ThNb2O7 [No. 63] / r2SCAN / bulk modulus K 190 GPa
MgHgTe2 [R3m] / HSE06+D3 / theoretical band gap 1.1 eV
Y2ZrO5 [No. 14] / an estimate of Ce³⁺'s light (PBEsol ΔSCF and a learned potential's force constants, scaled to measurement) / est. Ce(III) 5d-to-4f transition energy in emission 2.66 eV
TiTe3 [P21/m] / vdW-DF3-opt2 / density ρ 6.70 g/cm³ / energy relative to competing phases 23 meV/atom / total DOS at the Fermi energy 0.39 per eV per atom
Ga8BiSb7 [No. 216] / HSE06 / theoretical band gap 0.5 eV
CaGa5 [P6/mmm], (20-21) surface / LDA / E_surf 0.6 J m⁻²
ordered In0.0625Al1.9375CSe0.5S0.5 [No. 1] / r²SCANh / V/N 16 Å³ per atom
Bi4O4Se3 [No. 123] / HSE06 / theoretical minimum direct band gap 1.38 eV
trirutile V2WO6(103) surface, slab: large / RPBE / H adsorption energy (RPBE) -0.01 eV / N adsorption energy (RPBE) 0.79 eV / DFT-RPBE ΔΔE_ads(H − N) -0.805 eV
Ag16Hg8AuGe7S32 [No. 1] / r2SCAN / ΔH_f -0.2 eV per atom
strontium orthoborate [No. 167], nonmagnetic calculation / r2SCAN / V/N 13 Å³ per atom [expt.: Sr3(BO3)2 (R-3c): volume = 13.48 Å³/atom (diffraction)]
GaAlAsP [R3m], (11-20) surface / r²SCAN+rVV10 / E_surf 1.0 J m⁻²
Ba2Nd2Cu2Ti2O11 [No. 123] / r2SCAN / ΔH_f -2.9 eV per atom
KLaCr2O8 [P21/c], P on Cr's site / the study of a defect (r²SCAN, along one configuration coordinate) / Huang–Rhys parameter S of the defect center 14.8 / room-temperature spectral width of the acceptor emission 0.627 eV
strontium zinc oxide [No. 62] / a fit to the RPA's screening (on r²SCAN's bands) / screening wavenumber 1.40 Å⁻¹
potassium uranate [No. 139] / HSE06 / total magnetic moment per atom 0.0 μ_B/atom
Ag3Ge5P6 [No. 217] / HSE06 with spin-orbit coupling where it matters, at 300 K / HSE06 hole DOS mass 5.34 m_e
Sm2Co2Cl [R-3m] / r2SCAN / ΔH_f -0.8 eV per atom
Ta2NbOs [No. 225] / r2SCAN / bulk modulus K 254 GPa
Li2Mg3Si2 [No. 160] / HSE06 / theoretical band gap 0.4 eV
Hf2ZrN4 [No. 62] / G₀W₀@r²SCAN (with r²SCAN's spin-orbit coupling added) / theoretical E_g^dir (G0W0+SOC) 0.57 eV / theoretical minimum direct gap minus fundamental gap from G0W0 with spin-orbit coupling 0.00 eV
Ti4VGa3(213) surface [No. 139] / r2SCAN / E_surf 2.2 J m⁻²
ZrCoSi [No. 62] / r2SCAN / elongation of the equilibrium crystal shape 1.11 / flatness of the minimum-surface-energy crystal shape 1.05 / relative area of the most exposed facet family in the Wulff construction 27 % / mean specific surface energy of the Wulff polyhedron 2.14 J m⁻² / energy of formation of a 5 nm nanocrystal -0.564 eV per atom / Wulff crystal sphericity 0.95
thortveitite-type calcium pyroarsenate(110) surface / r2SCAN / E_surf 0.7 J m⁻²